Computed values

- B20 PtAl [P213], external pressure of 12 GPa: SevenNet-l3i5 (machine-learned potential) cell volume per atom 14.0 Å3/atom
- HfZrO4 [P21/c]: vdW-DF-cx cell volume per atom 12.7 Å3/atom
- orthorhombic Na4Mg2SeS3 [Pmm2]: PBEsol cell volume per atom 25.3 Å3/atom
- rhombohedral Fe4Co [R-3m]: EAM (force field) cell volume per atom 11.6 Å3/atom
- monoclinic BaSnS2 [P21/c]: r2SCAN+D3(BJ)-ATM cell volume per atom 29.0 Å3/atom; vs expt.: volume 28.57 Å³/atom (diffraction)
- Al7As4Sb3 [R3m], -0.5% biaxial strain in the (0001) plane: LDA cell volume per atom 24.7 Å3/atom
- 3C-SiC [F-43m], (111) in-plane biaxial strain of +1.5%: PBE+D3 cell volume per atom 10.7 Å3/atom; vs expt.: unstrained SiC (F-43m): volume 10.35 Å³/atom (diffraction)
- tetragonal ThNi4Al8 [I4/mmm]: PBEsol cell volume per atom 14.5 Å3/atom
- rock-salt ScSb [Fm-3m]: r2SCAN cell volume per atom 25.4 Å3/atom; vs expt.: volume 24.87 Å³/atom (diffraction)
- cubic KLaPbNbO6 [F-43m], external pressure of 2.5 GPa: PBEsol cell volume per atom 14.5 Å3/atom
- orthorhombic SrCa2Pd3O6 [Cmmm]: MACE-MPA-0 (machine-learned potential) cell volume per atom 13.2 Å3/atom
- Li3Fe4NbO8 [C2/m]: PBE+U cell volume per atom 10.2 Å3/atom